monoclinic Ca-Hf-Bi compound CaHfBi2 in C2/m, monoclinic was studied in LDA, where its density of states within about 0.4 eV of the Fermi level equals 0.311 states/eV per atom. Within r²SCAN, triclinic CsGeSe3 in P-1, triclinic is found to have a mean electron mass of 0.54 m_e. Within PET-OMAD-S (machine-learned potential), Ga4BP4Sb in R3m is found to have a lowest optical phonon at the zone centre (negative if imaginary) of 40.30 cm⁻¹. monoclinic ordered Hg0.5Cd0.5S in Cm, monoclinic was studied in PBEsol (remark: without LO-TO splitting), where its top optical phonon equals 292 cm-1. Within r2SCAN+rVV10, rhombohedral Co3Si2 (cobalt silicide) in R-3m, rhombohedral is found to have an energy of formation of -0.27 eV/atom. monoclinic lithium hexafluoroniobate in C2/m, monoclinic was studied in r²SCAN, where its mean electronic relative permittivity equals 2.129 and its long-wavelength refractive index (mean over directions) equals 1.459. Hf2RuCu in Fm-3m was studied in optB88-vdW (remark: without LO-TO splitting), where its top optical phonon equals 147 cm-1. monoclinic BaPtP2 (barium platinum phosphide) in P2/m, monoclinic was studied in HSE06, where its volume equals 23.3 Å³/atom. tetragonal Ag-Ni-Ga compound AgNi2Ga in P4/mmm, tetragonal (in the unit cell of PdNi2Ga) was studied in LDA, where its density of states within about 0.2 eV of the Fermi level equals 0.357 states/eV per atom, its mean Fermi velocity equals 3.087 10⁵ m/s and its largest spin moment on one atom equals 0.000 μB. Within r²SCAN, tetragonal Cl2FK in P4/mmm, tetragonal (in the unit cell of RbCl2F) (remark: without LO-TO splitting) is found to have a top optical phonon of 445 cm-1. Within r²SCAN, tetragonal lead(II) titanate in P4mm, tetragonal (+1% equibiaxial strain in (110)) is found to have an energy relative to the unstrained cell of 1.545 meV/atom and a mean in-plane stress, positive in tension of 1.838 GPa. Sr2Sc2O5 in C2/m (at 5 GPa) was studied in r²SCAN, where its lattice constant a equals 11.37 Å, its lattice constant b equals 4.034 Å, its lattice constant c equals 6.433 Å, its density equals 4.714 g/cm³, its mean distance to the nearest neighbour equals 2.147 Å and its shortest distance from Sr to its first shell of neighbours equals 2.426 Å. Within PBEsol, monoclinic S4SeTeZn6 in Cm, monoclinic is found to have a lowest optical phonon at the zone centre (negative if imaginary) of 58.10 cm⁻¹, a mean electronic relative permittivity of 6.771 and a long-wavelength refractive index (mean over directions) of 2.602. Within r²SCAN, A15 GeV3 (under uniaxial strain of -1% in the [001] direction) is found to have a volume of 13.2 Å³/atom. When unstrained GeV3 (Pm-3n) is measured, the volume is 13.69 Å³/atom (diffraction). Within r²SCAN, InGa3S2Se4 in Cm is found to have a density of 4.006 g/cm³, a mean distance to the nearest neighbour of 2.330 Å, a lattice constant a of 13.27 Å, a lattice constant b of 7.039 Å, a lattice constant c of 7.229 Å and a β of the conventional cell of 120.2 °. Within r²SCAN, tetragonal GeLi2S4Zn in I-42m, tetragonal (remark: without LO-TO splitting) is found to have a top optical phonon of 401 cm-1. trigonal ClPS in P3m1, trigonal was studied in HSE06+D3(BJ), where its energy of formation equals -0.19 eV/atom. Within PET-OMAD-S (machine-learned potential), tetragonal CSi7 in P-4m2, tetragonal (-2.4% equibiaxial strain in (110)) is found to have an energy relative to the unstrained cell of 10.89 meV/atom and a mean in-plane stress, positive in tension of -4.418 GPa. tetragonal ordered Mg0.5Hg0.5Si0.5Ge0.5As2 in I-4, tetragonal was studied in PBEsol, where its shear modulus (Hill average) equals 27.77 GPa, its Young's modulus (Hill average) equals 72.46 GPa, its elastic constant C11 equals 89.59 GPa, its elastic constant C12 equals 49.01 GPa, its elastic constant C13 equals 50.02 GPa and its elastic constant C33 equals 79.34 GPa. Within GAM, monoclinic ordered BaCaSi0.5Ge0.5Te4 in Pm, monoclinic is found to have a volume of 38.4 Å³/atom. rutile tin(IV) oxide in P42/mnm, tetragonal (+1.2% equibiaxial strain in (110)) was studied in HSE06, where its calculated band gap equals 2.60 eV. Measurements on unstrained SnO2 (P42/mnm) find a band gap of 3.5 eV (approximate). Mo2W5 in R-3m was studied in PET-OMAD-S (machine-learned potential), where its shear modulus (Hill average) equals 111.9 GPa, its Young's modulus (Hill average) equals 297.0 GPa, its elastic constant C11 equals 434.2 GPa, its elastic constant C12 equals 211.3 GPa, its elastic constant C13 equals 212.1 GPa and its elastic constant C33 equals 435.0 GPa. Within rVV10, triclinic F2O2Pt in P-1, triclinic is found to have a lowest optical phonon at the zone centre (negative if imaginary) of 104.4 cm⁻¹. Within TPSS, ZrNiCuAl in F-43m (+1.5% biaxial strain in the (001) plane, other dimensions held) is found to have a density of states within about 0.2 eV of the Fermi level of 0.456 states/eV per atom, a mean Fermi velocity of 3.670 10⁵ m/s, an energy relative to the unstrained cell of 5.263 meV/atom and a mean in-plane stress, positive in tension of 4.561 GPa.